WO2Cl2 (Cc): theory against experiment

Band gap
- calculated, rVV10: 1.96 eV
- calculated, HSE06+D3: 3.33 eV
- calculated, r²SCAN: 2.43 eV
- calculated, HSE06: 3.21 eV
- calculated, GW (G₀W₀@r2SCAN): 4.11 eV
- calculated, G₀W₀@r2SCAN: 4.01 eV
- calculated, r2SCAN+D4: 2.49 eV
- calculated, LDA: 2.00 eV
- calculated, MGGAC: 2.62 eV
- calculated, r2SCAN+rVV10: 2.43 eV
- calculated, HSE12s: 3.23 eV
- expt.: 2.8 eV (UV-vis diffuse reflectance)